Calculated properties

GW (G0W0 from PBE) gives 4H-ZnS [P63mc] a calculated min. direct gap of 3.372 eV. Experiment gives it a band gap of 3.85 eV (4H).

r2SCAN+rVV10 gives Ir2NiAg2Cu7 [Pmm2, #25] a DOS near EF (about ±0.4 eV) of 0.646 states/eV per atom.

PBEsol gives B2 rhodium aluminide (P = 12 GPa) a volume of 12.6 Å3/atom.

PBE gives HfTi2VO8 [Cm] (-3% biaxial strain in the (001) plane) a magnetic moment per atom of 0.08 μB/atom.

HSE06@PBE predicts that PbMgS2 [R3m, #160] (P = 6 GPa) has a calculated Eg of 1.37 eV.

revPBE predicts that Cu2SnBi [P-6m2, #187] (remark: doubtful) has a mean magnitude of the group velocity on the Fermi surface of 8.475 10⁵ m/s.

GFN1-xTB (tight binding) gives wurtzite boron phosphide [P63mc, #186] (P = 10 GPa) a calculated min. direct gap of 2.589 eV. In experiments on BP (F-43m), the smallest direct gap is 4.25 eV (film, photo- and electroreflectance).

PET-OMat-S (machine-learned potential) predicts that BaPb2P2 [P-3m1, #164] has a lowest zone-centre optic mode frequency (negative when imaginary) of 39.92 cm^-1.

PBE predicts that VNbC2 [P-6m2, #187] (P = 10 GPa) has a magnetic moment per atom of 0.15 μB/atom.

r2SCAN gives TaNb2CN2 [P-6m2, #187] an a of 2.982 Å, a lattice constant c of 8.612 Å, a density ρ of 10.19 g/cm³ and a mean distance to the closest neighbouring atom of 2.223 Å.

PBEsol predicts that Co2NiFe [I4/mmm, #139] has a Drude plasma frequency for light polarized along c of 6.503 eV, a directionally averaged resistivity–mean free path product of 6.073 10⁻¹⁶ Ω m², an ab-plane ρ × λ of 6.461 10⁻¹⁶ Ω m² and a c-axis resistivity–mean free path product of 5.421 10⁻¹⁶ Ω m².

optB88-vdW gives Zr3V2S2Se8 [P3m1, #156] (remark: doubtful: it includes the strain energy of another functional's geometry) a formation enthalpy of -1.13 eV/atom.

PBE predicts that KCrP2O7 [C2] (on the lattice of KCrAs2O7) has a highest spin moment of any atom of 3.130 μ_B.

MEAM (force field) gives CoCu3 [Pmmm, #47] (biaxially strained by +3% in the (001) plane) an energy relative to the unstrained structure of 17.19 meV atom⁻¹ and an average in-plane stress (tensile positive) of 7.488 GPa.

PBE gives MgSc2SnO6 [Imm2, #44] an electron effective mass m* of 0.42 m_0.

PBE gives ScInN2 [P4/mmm, #123] a formation enthalpy of -0.77 eV/atom.